Measurements on W0.5Mo0.5Se2 (monolayer, P63/mmc) find an optical gap of 1.65 eV (monolayer, 12 K, photoluminescence).
Q: What does r²SCAN+rVV10 give for a neutral Mo vacancy in ordered W0.5Mo0.5Se2 (R3m, No. 160) (24-atom cell)?
A: The calculated widest gap near the Fermi level is 0.464 eV and the calculated gap between filled and empty levels is 0.000 eV.